First-principles data

| formula | symmetry | case | measured | method | remark | result |
|---|---|---|---|---|---|---|
| RhCu | P-6m2 | - | - | r2SCAN | doubtful: it includes the strain energy of another functional's geometry | E − E(Pmma) -8.24 meV/atom |
| FeSi | Fm-3m | - | - | revPBE | not the ground state; doubtful: it includes the strain energy of another functional's geometry | E − E(P213) 726.5 meV/atom |
| NaLaHf2O6 | Amm2 | - | - | PBE | - | cell parameter a 8.278 Å; unit-cell parameter b 5.768 Å; lattice parameter c 5.835 Å; crystallographic density Dx 7.330 g cm⁻³; mean nearest-neighbour distance 2.141 Å; d_min(Na–first shell) 2.507 Å |
| Zr3GeO8 | I-42m | +0.8% (001) biaxial strain | - | HSE06@PBE | - | calculated min. direct gap 6.052 eV |
| alpha-cristobalite SiO2 | P41212 | +1% uniaxial strain along [110] | unstrained SiO2 (P41212): volume = 14.40 Å³/atom (338 K, diffraction) | BKS (force field) | - | cell volume per atom 13.3 A^3/atom |
| SrBaTi2O6 | P4/mmm | -1% (001) biaxial strain | - | PBEsol | - | cell parameter a 3.892 Å; lattice parameter c 7.911 Å; crystallographic density Dx 5.774 g cm⁻³; mean nearest-neighbour distance 2.111 Å; d_min(Ba–first shell) 2.752 Å; longest Ba–X distance (X = first-shell neighbor) 2.818 Å |
| Sr2ZrTiO6 | P4mm | - | - | SCAN | - | calculated min. direct gap 3.091 eV |
| ScAlO3 | C2/m | - | - | PBE | doubtful | harmonic average of the effective mass of holes over crystal directions 2.304 mₑ |
| WMoS4 | P-6m2 | -1% (0001) biaxial strain | - | PET-OMat-S+D3(BJ) (machine-learned potential) | - | cell volume per atom 17.3 A^3/atom |
| ZnSiS3 | Cc | - | - | PBEsol | - | cell volume per atom 20.3 A^3/atom |
| Eu4Ag3InAs4 | P-6m2 | - | - | MACE-MPA-0 (machine-learned potential) | - | ΔEf -0.71 eV atom⁻¹ |
| Pt3PdSi4 | Pm | - | - | r2SCAN | doubtful: it includes the strain energy of another functional's geometry | ΔEf -0.62 eV atom⁻¹ |